DFT results

vdW-DF-cx predicts that Cu₂ZnSiS₄ (Pmn2₁, #31) has a mean atomic volume of 17.8 Å³ per atom. In the lab, it shows a volume of 18.26 Å³/atom (296 K, diffraction).

r2SCAN0 gives B2 LaMg (Pm3̄m, #221) a unit-cell parameter a of 3.989 Å. In experiments on it, a = 3.965 Å (diffraction).

DD-r2SCANH with spin-orbit coupling predicts that Tl₂S (R3, #146) (structure relaxed with r2SCAN+rVV10) has a calculated smallest valence-to-conduction band separation at the same k-point of 1.48 eV. In the lab, Tl2S (R3) shows a band gap of 1.12 eV (anti-CdI2-type superstructure, optical absorption).

MS2 predicts that CsCl-type ScRu has a mean atomic volume of 16.3 Å³ per atom. Measurements on it find a volume of 16.43 Å³/atom (diffraction).

r2SCAN+U+rVV10, corrected for spin-orbit coupling predicts that cubic perovskite TlMnCl₃ (Pm3̄m, #221) has a calculated electronic band gap of 3.85 eV.

rev-vdW-DF2 gives YNi₂B₂C (I4/mmm, #139) an enthalpy of formation of -0.56 eV/atom.

r2SCAN predicts that Bi2Ga4O9 (Pbam) has a cohesive energy E_coh of 4.57 eV/atom.

BLYP gives Bi₄O₃(BO₃)₂ (P2₁/c, #14) an ion-clamped dielectric constant of 5.25.

PET-OMat, harmonic, on a structure that the potential relaxed and DFT didn't gives rock-salt CaO (Fm-3m) (remark: without LO-TO splitting) a highest phonon wavenumber at q = 0 (without LO–TO splitting) of 256 cm^-1. In the lab, CaO (Fm-3m) shows a highest zone-centre phonon of 295 cm⁻¹ (infrared dielectric response).

PBE0 gives α-Li2IrO3 (C2/m) (remark: in its own antiferromagnetic order) a magnetic moment of 0.00 Bohr magnetons per atom.

vdW-DF-cx gives Ba₃Zr₂S₇ (P4₂/mnm, #136) a unit-cell parameter a of 7.063 Å and a unit-cell parameter c of 25.146 Å. Measurements on it find a = 7.056, c = 25.371 Å (153 K, diffraction).

HSE06 predicts that In₄(P₂S₆)₃ (P2₁/c, #14) (structure relaxed with r2SCAN+rVV10) has a calculated electronic band gap of 2.56 eV.

LAK predicts that PbCrO₄ (P2₁/c, #14) has a bulk modulus of 51 GPa. In experiments on it, the bulk modulus is 57 GPa (powder, 295 K, X-ray diffraction in a diamond cell).

r2SCAN+rVV10 predicts that LiSn₂As₂ (R3̄m, #166) has a unit-cell parameter a of 3.986 Å and a unit-cell parameter c of 25.369 Å.

PBEsol predicts that L12 Zr₃Al has a magnetic moment of 0.00 Bohr magnetons per atom.

r2SCAN+rVV10 predicts that BaIrO₃ (Pm3̄m, #221) (remark: in its own antiferromagnetic order) has a magnetic moment of 0.00 Bohr magnetons per atom. As measured, BaIrO3 (9-layer polytype, C2/m) has a saturation moment per atom of 0.006 μB (5 K, magnetisation).

r2SCAN gives double perovskite Cs2NaFeCl6 (Fm-3m) (remark: the highest polar mode's) a zone-center TO phonon frequency of 245 cm^-1.

MS2 predicts that trogtalite (CoSe₂) has an enthalpy of formation of -0.39 eV/atom. Experimentally, it has a formation enthalpy of -92.5 kJ/mol, or -0.32 eV/atom (298.15 K, from cell measurements at 343 to 431 K, electrochemical cell).

r2SCAN0 gives Tl₄PbTe₃ (I4/mcm, #140) a calculated electronic band gap of 1.22 eV. Experiment gives it a band gap of 0.19 eV (tetragonal, single crystal, ellipsometry / UV-vis diffuse reflectance).

OFR2 gives NbSe₃ (P2₁/m, #11) a unit-cell parameter a of 10.137 Å, a b lattice parameter of 3.482 Å, a unit-cell parameter c of 15.575 Å and a ∠(a, c) of 108.82 degrees.

PBE predicts that Mo₂BC (Cmcm, #63) has a C33 of 561 GPa, a C44 of 173 GPa and a C66 of 178 GPa.

r2SCAN gives cubic Tl₂Cd₂(SO₄)₃ a calculated electronic band gap of 4.99 eV.

vdW-DF2 predicts that 3R-LaCuO₂ has a mean atomic volume of 19.4 Å³ per atom. In the lab, it shows a volume of 18.10 Å³/atom (diffraction).

r2SCAN+rVV10 predicts that (NH₄)₆Sb₄(SO₄)₃F₁₂ (P3, #143) has a static relative permittivity of 8.0. Experiment gives it a static permittivity of 7.6 (single crystal, along a, independent of temperature).

r2SCANh gives pyrochlore Cd₂Re₂O₇ a mean atomic volume of 12.1 Å³ per atom. Experimentally, it has a volume of 12.13 Å³/atom (diffraction).

MS2 predicts that alpha-Al₂O₃ (R3̄c, #167) has a longitudinal wave velocity vl of 10.9 km/s, a vT of 6.39 km/s and a ΘD of 1032 K. Measurements on it find a longitudinal speed of sound of 10.86 km/s (sapphire), a transverse speed of sound of 6.42 km/s (sapphire) and a Debye temperature of 980 K (sapphire, single crystal, approximate value).

G₀W₀@r2SCAN predicts that rock-salt CrN (Fm3̄m, #225) (r2SCAN-optimized structure) has a calculated electronic band gap of 0.72 eV.

rVV10 predicts that Cu2Sb (P4/nmm) has a mean atomic volume of 17.1 Å³ per atom. Experimentally, it has a volume of 16.28 Å³/atom (diffraction).

optB88-vdW predicts that chalcopyrite AgInSe₂ (I4̄2d, #122) has an enthalpy of formation of -0.38 eV/atom. Measurements on it find a formation enthalpy of -241.8 kJ/mol.

PBEsol gives orthorhombic perovskite SmFeO₃ a mean atomic volume of 11.4 Å³ per atom. In experiments on SmFeO3 (Pnma), the volume is 11.64 Å³/atom (296 K, diffraction).

PBEsol predicts that AgTe (Pnma) has a unit-cell parameter a of 19.676 Å, a b lattice parameter of 8.854 Å and a unit-cell parameter c of 4.592 Å. Experiment gives it a = 20.1, b = 8.882, c = 4.614 Å (diffraction, on the paper's own axes).

LDA predicts that bcc Fe (Im-3m) has a magnetic moment of 2.02 Bohr magnetons per atom. As measured, Fe (Im-3m) has a saturation moment per atom of 2.22 μB (bulk).